First-principles data

CuAs2 (P2_1/c, No. 14) / r²SCAN shifted to the HSE06 gap / index of refraction at 589 nm for light polarized 42° from the c-axis: 4.69 / refractive index at 589 nm in a direction 20° from the a axis: 5.09 / refractive index n_b at 589 nm: 5.55
Ba2NiFe10Sn2O22 (P-3m1) / r²SCAN+U shifted to the HSE06 gap / refractive index at 589 nm (E ⊥ c): 2.26 / refractive index n_c at 589 nm: 2.18
Na2TlSbBr6 (R3) / r²SCAN+rVV10 shifted to the HSE06 gap / refractive index at 589 nm (E ⊥ c): 2.22 / refractive index n_c at 589 nm: 2.21
C8H2Ni2O6 (R-3, No. 148) / r²SCAN+rVV10 shifted to the HSE06 gap / refractive index at 589 nm (E ⊥ c): 1.50 / refractive index n_c at 589 nm: 1.63
K2CuBr2Cl2 (Cmmm, No. 65) / r²SCAN+rVV10 shifted to the HSE06 gap / index of refraction for a-polarized light (589 nm): 2.05 / refractive index n_b at 589 nm: 1.99 / refractive index n_c at 589 nm: 1.61
potassium chlorosulfate (KSO3Cl) (Pnma, No. 62) / r²SCAN shifted to the HSE06 gap / index of refraction for a-polarized light (589 nm): 1.66 / refractive index n_b at 589 nm: 1.58 / refractive index n_c at 589 nm: 1.63
CdGe2Br6 (C2/m, No. 12) / r²SCAN+rVV10 shifted to the HSE06 gap / refractive index at 589 nm in a direction 31° from the a axis: 2.37 / index of refraction at 589 nm for light polarized 45° from the c-axis: 2.46 / refractive index n_b at 589 nm: 2.46
BaCrOsO6 (P312, No. 149) / r²SCAN shifted to the HSE06 gap / refractive index at 589 nm (E ⊥ c): 0.83 / refractive index n_c at 589 nm: 2.57
CaV2O4 (R3m, No. 160) / r²SCAN+U shifted to the HSE06 gap / refractive index at 589 nm (E ⊥ c): 2.18 / refractive index n_c at 589 nm: 2.13
CsBaCrCl6 (P312, No. 149) / r²SCAN+U+rVV10 shifted to the HSE06 gap / refractive index at 589 nm (E ⊥ c): 1.68 / refractive index n_c at 589 nm: 1.66
GeO2 (I-42d) / r²SCAN shifted to the HSE06 gap / refractive index at 589 nm (E ⊥ c): 1.62 / refractive index n_c at 589 nm: 1.59 [measured: GeO2 (P3121): refractive index 1.735 (at 589 nm, along c, polarizing microscope); GeO2 (α-quartz type, P3121): refractive index 1.695 (in the basal plane)]
ZnCoF5 (C2/c, No. 15) / r²SCAN+U shifted to the HSE06 gap / refractive index n_c at 589 nm: 1.55 / refractive index n_b at 589 nm: 1.61 / index of refraction for 589 nm light polarized perpendicular to the bc-plane: 1.75
RbAcSiO4 (P2_1/m, No. 11) / r²SCAN shifted to the HSE06 gap / refractive index at 589 nm for light polarized nearly perpendicular to the ab plane: 1.67 / refractive index n_b at 589 nm: 1.67 / refractive index at 589 nm in a direction 4° from the a axis: 1.71
KLiAgCl3 (P2_1/m, No. 11) / r²SCAN+rVV10 shifted to the HSE06 gap / n (λ = 589 nm, E nearly ⊥ bc): 1.73 / index of refraction at 589 nm for light polarized 9° from the c-axis: 1.75 / refractive index n_b at 589 nm: 1.76
C17H13NO4Ti (P2_1, No. 4) / r²SCAN+rVV10 shifted to the HSE06 gap / refractive index n_b at 589 nm: 1.95 / refractive index at 589 nm in a direction 24° from the a axis: 1.96 / index of refraction at 589 nm for light polarized 17° from the c-axis: 2.01
ordered CaBr1.5Cl0.5 (P-3m1, No. 164) / r²SCAN+rVV10 shifted to the HSE06 gap / refractive index at 589 nm (E ⊥ c): 1.77 / refractive index n_c at 589 nm: 1.74